Computed values

NiAs-type CrTe was studied in SevenNet-0 (machine-learned potential), where its average volume per atom equals 23.3 Å³/atom. In experiments on CrTe (P63/mmc), the volume is 21.31 Å³/atom (diffraction).
In₈P₃As₅ [Pm] (50% unlike-species pairs, Pm ordering) was studied in LDA, where its theoretical E_gap equals 0.00 eV.
Cs₂CdPbBr₆ [P4/mmm] (biaxial ε∥ = +1.5%, (100) plane) was studied in LDA, where its energy difference ΔE with respect to the unstrained lattice equals 3.546 meV/atom and its average in-plane stress (σxx + σyy)/2 (tensile > 0) equals 1.025 GPa.
AuAg₂CuIn [R3m] was studied in LDA (remark: doubtful), where its density of states within about 0.2 eV of the Fermi energy equals 0.266 states/eV per atom.